compound	space group	case	lab value	functional	V/N [Å^3/atom]
Zn2CuGaSe4	Pmm2	-	-	DFT-LDA	22
silicon tetrachloride (SiCl4)	#217	at 1.5 GPa	-	SevenNet-l3i5+D3(BJ) (machine-learned potential)	28
Co3WSi5	#119	-	-	r²SCAN+rVV10	13
Y2Co4Si3P	P4mm	-1% uniaxial strain along [110]	-	PET-OMat-S (machine-learned potential)	14
Nb2SrBa3O9	#164	-	Nb2SrBa3O9 (P63/mmc): volume = 16.33 Å³/atom (diffraction)	DFT (PBEsol)	15
Fe2Nb	#227	spins alternating (001) planes	-	DFT (PBEsol)	12
V3Nb7	C2/m	-	-	DFT (PBEsol)	16
Ni3PtCa2	#166	-	-	HISS	16
CaTiP2O8	C2/m	+1.2% biaxial strain in the (100) plane	-	DFT (PBEsol)	12
ZrPt3TeSe7	#156	-	-	r²SCAN+D3(BJ)	23
tribarium tungstate (Ba3WO6)	#225	at 5 GPa	-	MACE-MPA-0 (machine-learned potential)	17
CaMnF6	P312	-	-	DFT (PBEsol)	14
Mn2Ti7	#12	-1.6% biaxial strain in the (001) plane	-	OFR2	15
ordered W0.5Mo0.5	#227	-	-	HSE06 hybrid DFT	16
CuTa	#11	-	-	PET-OMat-S (machine-learned potential)	15
AuLiKFrTe2	#156	-	-	r2SCAN meta-GGA	35
strontium hexafluoroplumbate (SrPbF6)	#148	-	SrPbF6 (P42/mmc): volume = 15.20 Å³/atom (diffraction)	r²SCAN+D3(BJ)	13
ordered CdS0.6Se0.2Te0.2	#160	at 2 GPa	-	r2SCAN meta-GGA	22
SrPbH2O2ClBr	P3m1	-	-	DFT-LDA	18
SnCuNa2Cl6	#146	at 1 GPa	-	r2SCAN meta-GGA	23
Cu2CaO3	#59	+1% biaxial strain in the (001) plane	-	DFT (PBEsol)	12
ordered Mg0.25Cd0.25Zn0.5S	#121	-	-	r2SCAN meta-GGA	22
Rh3ZrB	#221	-	-	DFT (PBEsol)	14
NiY5Se4	#87	+0.8% biaxial strain in the (001) plane	-	r²SCAN+rVV10	24